* Au-In compound Au3In (No. 221): GGA-PBEsol average volume per atom 18 Å3/atom [experiment: Au3In (Pmmn): volume = 17.98 Å³/atom (diffraction)]
* PtCuTe4 (platinum copper telluride) (No. 10): GGA-PBEsol density of states N(E) averaged over approximately EF ± 0.4 eV 0.525 states/eV per atom